First-principles data

zirconium disulphide, 2D slab, under an in-plane biaxial strain of -1.5%; HSEsol; conduction band minimum below the vacuum level 5.16 eV
tetragonal ordered CuIn₀.₅Ga₀.₅S₂ (I-4), (001) biaxial strain, ε = -1.5%; PBE; cell volume per atom 20.2 Å³/atom
K3Cl2Br (I4/mmm), +1% uniaxial strain along [110]; PET-OMAD-S (machine-learned potential) (remark: without LO-TO splitting); maximum zone-center phonon frequency (no LO-TO splitting) 142 cm⁻¹
cubic titanium orthosilicate (F-43m); LDA; cell volume per atom 20.3 Å³/atom
trigonal tellurium; RPBE+D3; C44 31.52 GPa; Poisson's ratio (Voigt–Reuss–Hill average) 0.204; longitudinal sound speed in the polycrystalline material 2.667 km s⁻¹; isotropic aggregate V_S 1.626 km s⁻¹; Debye temperature (elastic) 165.2 K; vs observed: C44 = 31.4 GPa (trigonal, single crystal), Poisson's ratio = 0.33 (hexagonal), longitudinal speed of sound = 2610 m/s (hexagonal, 293 K), transverse speed of sound = 1.41 km/s (polycrystal, 98% dense, ultrasonic pulse-echo), Debye temperature = 153 K (trigonal)
monoclinic Mg₃GeO₄ (Cm), at 3 GPa; LDA; calculated VBM–CBM gap 2.04 eV
monoclinic In₅AlPSb₅ (Cm), +2% axial strain along [100] at fixed cross-section; PBE; strain energy per atom 2.659 meV atom⁻¹; uniaxial stress σ (positive in tension) 1.251 GPa
orthorhombic TiTaSi₄ (F222), (010) biaxial strain, ε = +2%; PET-OMat-S (machine-learned potential); strain energy per atom 14.55 meV atom⁻¹; average in-plane stress (σ_xx + σ_yy)/2 (tensile > 0) 7.732 GPa
monoclinic BeCd₄Se₂Te₃ (Cm); HSE06@PBE; calculated minimum direct band gap 1.327 eV
tetragonal GeScInSe₄ (I-4m2), (001) biaxial strain, ε = +1%; PET-MAD-S 1.6 (machine-learned potential); cell volume per atom 24.6 Å³/atom
TiGeSi2O8 (Immm), +2% biaxial strain in the (100) plane; r2SCAN; unit-cell parameter a 5.529 Å; b lattice parameter 6.244 Å; unit-cell edge length c 6.322 Å; density 4.636 g cm⁻³; average nearest-neighbor distance 1.824 Å; minimum distance from O to its nearest neighbors 1.787 Å
L12 NbZn₃; PBE; C44 89.64 GPa; Poisson's ratio (Voigt–Reuss–Hill average) 0.253; longitudinal sound speed in the polycrystalline material 5.287 km s⁻¹; isotropic aggregate V_S 3.042 km s⁻¹; Debye temperature (elastic) 405.6 K